Calculated properties

orthorhombic NiCoGeSi (Pmn21, #31)
functional: DFT-LDA
crystallographic density Dx: 7.574 g/cm³
avg. NN distance rNN: 2.263 Å
lattice constant a: 3.198 Å
lattice parameter b: 5.209 Å
lattice parameter c: 5.747 Å
mean Co-site bond distance (CN = 10): 2.481 Å

rhombohedral CdPbTe2 (R3m, #160)
functional: DFT-LDA
crystallographic density Dx: 6.239 g/cm³
avg. NN distance rNN: 2.850 Å
lattice constant a: 4.542 Å
lattice parameter c: 25.70 Å
mean first-shell distance at the Te site: 2.889 Å

orthorhombic TiAl2PbO6 (Imm2, #44)
functional: DFT (PBE)
crystallographic density Dx: 6.330 g/cm³
avg. NN distance rNN: 1.939 Å
lattice constant a: 5.508 Å
lattice parameter b: 7.456 Å
lattice parameter c: 5.175 Å
mean Ti-site bond distance (CN = 5): 1.994 Å

LuIn3 (Pm-3m)
functional: DFT (PBEsol)
crystallographic density Dx: 9.314 g/cm³
avg. NN distance rNN: 3.199 Å
lattice constant a: 4.524 Å
mean Lu-site bond distance (CN = 12): 3.199 Å
observed: a = 4.553 Å (diffraction)

fcc Cu, +1.6% [110] uniaxial strain
functional: DFT (PBEsol)
crystallographic density Dx: 9.296 g/cm³
avg. NN distance rNN: 2.514 Å
d_min(Cu–first shell): 2.514 Å
longest Cu–X distance (X = first-shell neighbor): 2.559 Å
mean lateral strain ε_lat: -0.568 %
observed: unstrained Cu (fcc, Fm-3m): density = 8.9 g/cm³

CdHgZn2S4 (P1), P1 order with 54% unlike pairs
functional: DFT (PBEsol)
crystallographic density Dx: 5.403 g/cm³
avg. NN distance rNN: 2.372 Å
lattice constant a: 6.843 Å
lattice parameter b: 7.912 Å
lattice parameter c: 7.915 Å

trigonal AlIn2As3 (P3m1, #156)
functional: DFT (PBEsol)
crystallographic density Dx: 5.056 g/cm³
avg. NN distance rNN: 2.541 Å
lattice constant a: 4.210 Å
lattice parameter c: 10.30 Å
mean As-site bond distance (CN = 4): 2.578 Å

rhombohedral Pd2LaSi (R-3m, #166)
functional: DFT (PBEsol)
crystallographic density Dx: 8.020 g/cm³
avg. NN distance rNN: 2.665 Å
lattice constant a: 4.226 Å
lattice parameter c: 15.25 Å
mean Pd-site bond distance (CN = 6): 2.628 Å

1T-SnSe2 (P-3m1, #164)
functional: PBE+D3(BJ)
crystallographic density Dx: 5.986 g/cm³
avg. NN distance rNN: 2.731 Å
lattice constant a: 3.841 Å
lattice parameter c: 6.007 Å
mean Sn-site bond distance (CN = 6): 2.731 Å
observed: density = 6.01 g/cm³ (trigonal), a = 3.811, c = 6.141 Å (diffraction)

orthorhombic W2GeSiO8 (Imm2, #44)
functional: DFT (r2SCAN)
crystallographic density Dx: 8.336 g/cm³
avg. NN distance rNN: 1.838 Å
lattice constant a: 6.197 Å
lattice parameter b: 6.225 Å
lattice parameter c: 6.160 Å
mean W-site bond distance (CN = 6): 2.028 Å

cubic HgNdMgNa (F-43m, #216), +1% [001] uniaxial strain
functional: DFT (PBEsol)
remark: not the ground state
crystallographic density Dx: 6.229 g/cm³
avg. NN distance rNN: 3.238 Å
d_min(Nd–first shell): 3.238 Å
longest Nd–X distance (X = first-shell neighbor): 3.238 Å
mean lateral strain ε_lat: -0.427 %

trigonal Ga2NBr (P3m1, #156)
functional: rVV10
crystallographic density Dx: 4.564 g/cm³
avg. NN distance rNN: 2.319 Å
lattice constant a: 3.343 Å
lattice parameter c: 35.09 Å
mean first-shell distance at the Br site: 3.146 Å

rhombohedral SnSb2O6 (R3, #146), ordered, space group R3, 35% unlike pairs
functional: DFT (PBEsol)
crystallographic density Dx: 5.279 g/cm³
avg. NN distance rNN: 2.025 Å
lattice constant a: 5.565 Å
lattice parameter c: 32.24 Å

monoclinic CuAgLiS2 (C2/m, #12)
functional: DFT (PBEsol)
crystallographic density Dx: 4.392 g/cm³
avg. NN distance rNN: 2.415 Å
lattice constant a: 7.028 Å
lattice parameter b: 6.358 Å
lattice parameter c: 5.282 Å
cell angle beta (conventional cell): 129.0 degrees

ilmenite SnZnO3
functional: DFT (PBE)
crystallographic density Dx: 6.467 g/cm³
avg. NN distance rNN: 2.055 Å
lattice constant a: 5.375 Å
lattice parameter c: 14.29 Å
mean Sn-site bond distance (CN = 6): 2.107 Å
observed: a = 5.284, c = 14.091 Å (powder, X-ray diffraction)

tetragonal LiInO (P4/mmm, #123)
functional: DFT (PBE)
crystallographic density Dx: 5.519 g/cm³
avg. NN distance rNN: 2.181 Å
lattice constant a: 3.030 Å
lattice parameter c: 4.515 Å
mean Li-site bond distance (CN = 4): 2.142 Å

monoclinic IrSTe (Cm, #8)
functional: DFT (PBEsol)
crystallographic density Dx: 9.714 g/cm³
avg. NN distance rNN: 2.449 Å
lattice constant a: 18.69 Å
lattice parameter b: 3.807 Å
lattice parameter c: 5.077 Å
cell angle beta (conventional cell): 92.22 degrees

CuHgCl4 (P-4m2)
functional: PBE+D3(BJ)
crystallographic density Dx: 4.405 g/cm³
avg. NN distance rNN: 2.396 Å
mean Hg-site bond distance (CN = 4): 2.531 Å

orthorhombic Cd3Mg2O5 (Imm2, #44)
functional: DFT (r2SCAN)
crystallographic density Dx: 5.394 g/cm³
avg. NN distance rNN: 2.052 Å
lattice constant a: 3.404 Å
lattice parameter b: 17.69 Å
lattice parameter c: 4.764 Å
mean Cd-site bond distance (CN = 4): 2.201 Å

cubic Ti2BaSrO6 (Fm-3m, #225)
functional: DFT (PBE)
crystallographic density Dx: 5.489 g/cm³
avg. NN distance rNN: 2.155 Å
lattice constant a: 7.959 Å
mean Ba-site bond distance (CN = 8): 2.814 Å

hexagonal Ga2B2N3As (P-6m2, #187)
functional: rev-vdW-DF2
crystallographic density Dx: 4.093 g/cm³
avg. NN distance rNN: 1.815 Å
lattice constant a: 3.144 Å
lattice parameter c: 13.17 Å
mean Ga-site bond distance (CN = 3): 1.815 Å

monoclinic Ti3Hf3CN5 (P2/m, #10)
functional: DFT (PBEsol)
crystallographic density Dx: 9.981 g/cm³
avg. NN distance rNN: 2.159 Å
lattice constant a: 5.353 Å
lattice parameter b: 3.114 Å
lattice parameter c: 7.595 Å
cell angle beta (conventional cell): 90.13 degrees

Sn4BNS2 (P-3m1)
functional: DFT (PBEsol)
crystallographic density Dx: 6.441 g/cm³
avg. NN distance rNN: 2.529 Å
lattice constant a: 3.636 Å
lattice parameter c: 12.70 Å

trigonal Sn5Si7 (P3m1, #156)
functional: DFT (PBE)
crystallographic density Dx: 4.130 g/cm³
avg. NN distance rNN: 2.506 Å
lattice constant a: 4.201 Å
lattice parameter c: 20.79 Å
mean Sn-site bond distance (CN = 4): 2.670 Å